DFT results

U2Ni2In intermetallic in P4/mbm, No. 127 | DFT (r2SCAN) | ρ_calc: 11.94 g/cm^3 | E_hull (compound itself excluded from the hull): 99 meV/atom | E_coh: 4.72 eV per atom | N(EF): 1.19 per eV per atom
Co2PdPt intermetallic in I-4, No. 82 | DFT (r2SCAN) | total magnetic moment per atom: 1.1 μB/atom
NiCl2 in I212121 | DFT (PBE) | mean atomic volume: 28 Å³/atom; vs lab value: NiCl2 (R-3m): volume = 20.31 Å³/atom (diffraction)
Y12Ni2Sn3 intermetallic in I4/mmm, No. 139 | DFT (r2SCAN) | mean atomic volume: 28 Å³/atom